Calculated properties

β-Si3N4, initial structure: P63 / PBE / volume per atom: 11 Å^3/atom [measured: volume = 10.39 Å³/atom (200 K, diffraction)]
rock-salt KF, (111) in-plane biaxial strain of +3.6% / PBE+D3(BJ) / volume per atom: 20 Å^3/atom [measured: unstrained KF (Fm-3m): volume = 19.11 Å³/atom (diffraction)]